DFT results

* ScGaN2 (P4/mmm), +1% biaxial strain in the (100) plane, other dimensions held: SCAN computed band gap 0.00 eV
* GeSi5C6 (P3m1): HSE06@PBE computed band gap 2.65 eV
* BaAl4Si3 (P4/mmm): PBE computed band gap 0.00 eV
* 2H-WTe2 (P63/mmc): GW (G0W0@PBE) computed band gap 1.15 eV [experiment: WTe2 (Pmn21): band gap 0.07 eV (nanostructure, 1 layer, micro-focus laser ARPES at 30-40 K)]
* BiNbO4 (Cmmm): PBE0@PBE computed band gap 3.49 eV [experiment: BiNbO4 (Pnna): band gap 3.08 eV (powder, diffuse reflectance)]
* MnRuP2 (P21/m), -4.5% biaxial strain in the (100) plane, other dimensions held: r2SCAN computed band gap 0.00 eV
* pyrite-type MgO2: HSE06@PBE computed band gap 6.21 eV [experiment: MgO2 (Pa-3): optical gap 4.41 eV (nanostructure, UV-Vis absorption)]
* Mg3ZnSi2O8 (R-3m): PW91 computed band gap 3.73 eV
* cubic perovskite PbSnO3 (Pm-3m): PBEsol (remark: doubtful) computed band gap 1.49 eV [experiment: PbSnO3 (Fd-3m): band gap 2.8 eV (powder, UV-vis diffuse reflectance)]
* TiVO4, sheet, biaxial strain ε_∥ = +1.6%: PBEsol computed band gap 0.00 eV
* LaYAl2O6 (Imm2): PBE computed band gap 4.23 eV
* MoAl2 (P4/mmm), +0.75% biaxial strain in the (001) plane: r2SCAN computed band gap 0.00 eV [experiment: unstrained MoAl2 (phase not stated): band gap 0 eV (metallic, no gap)]
* LiBiSn2O6 (P4/mmm): PBE computed band gap 1.60 eV
* ZnAl2O4 spinel: r2SCAN computed band gap 4.51 eV
* MgCdZnSe3 (P3m1): HSE06@PBE computed band gap 1.87 eV
* RbLiTa2O6 (Pmm2), uniaxial [100] strain of +2%, laterally clamped: HSE06@PBE computed band gap 3.93 eV
* CrTiNbN3 (P3m1), -3% biaxial (0001) strain at constant perpendicular cell length: optB88-vdW computed band gap 0.00 eV
* VAsBr (Cmmm), at 2 GPa: HSE03 computed band gap 0.00 eV
* GeC (P3m1): PBEsol computed band gap 1.77 eV
* Ti3ZrO8 (P-4m2): PBE computed band gap 2.37 eV
* ScNbO4 (P-4m2), 2 GPa: GW (G0W0@PBE) computed band gap 2.91 eV [experiment: ScNbO4 (monoclinic wolframite-type, P2/c) at ambient pressure: band gap 4.8 eV (powder, UV-vis diffuse reflectance)]
* C15 ScAl2 (Fd-3m), +4.5% biaxial strain in the (001) plane: LDA computed band gap 0.00 eV [experiment: unstrained ScAl2 (C15 (Cu2Mg type), Fd-3m): band gap 0 eV (a metal, no gap)]
* TiSe2, sheet: HSE06 computed band gap 0.00 eV
* Na2La2Ti3O10 (I4/mmm), 2 GPa: PBEsol computed band gap 2.10 eV [experiment: Na2La2Ti3O10 (I4/mmm) at ambient pressure: band gap 3.5 eV (powder)]